Q: What does PBEsol+DMFT give for Ir4Co5Ni (space group P-6m2, #187)?
A: The calculated electronic band gap is 0.0 eV.

Q: What does DFT-LDA give for ZrAu2Al (space group Fm-3m, #225)?
A: The calculated electronic band gap is 0.0 eV.

Task: estimate the SCAN+rVV10 result for Ce3ZnN (space group P4/mmm, #123).
Answer: calculated electronic band gap 0.0 eV

Task: estimate the r2SCAN meta-GGA result for Y3GaO6 (space group Cmc21, #36) (ε_biax = +2% in the (001) plane).
Answer: calculated electronic band gap 4.1 eV
As measured, unstrained Y3GaO6 (Cmc21) has a band gap of 5.49 eV (powder, UV-visible absorption).

Task: estimate the DFT-LDA result for IrCu6 (space group R-3m, #166).
Answer: calculated electronic band gap 0.0 eV

Q: What does DD-RSH-CAM give for AgPbOBr (space group P4/nmm, #129) (under 1 GPa pressure)?
A: The calculated electronic band gap is 2.0 eV.

Q: What does HSE06 hybrid DFT give for stannite copper zinc germanium selenide?
A: The calculated electronic band gap is 0.9 eV.
Experiment gives Cu2ZnGeSe4 (phase not stated) a band gap of 1.63 eV (direct).

Q: What does HSE06 hybrid DFT give for Ba2PtCuSb2 (space group P-6m2) (+3% biaxial strain in the (0001) plane)?
A: The calculated electronic band gap is 0.0 eV.

Q: What does HSE06+D3(BJ) give for IrSBr (space group Pmmn, #59)?
A: The calculated electronic band gap is 1.1 eV.

Task: estimate the SCAN0 result for YLuN2 (space group P-3m1) (+1.2% biaxial strain in the (0001) plane).
Answer: calculated electronic band gap 1.9 eV

Q: What does HSE06 hybrid DFT give for tantalum arsenide (TaAs) (space group I41md, #109)?
A: The calculated electronic band gap is 0.0 eV.

Task: estimate the DFT (PBEsol) result for ordered CuInS1.5Te0.5 (space group C2, #5) (under 1 GPa pressure) (remark: doubtful: the gap is so narrow that the bands may be crossed or inverted).
Answer: calculated electronic band gap 0.1 eV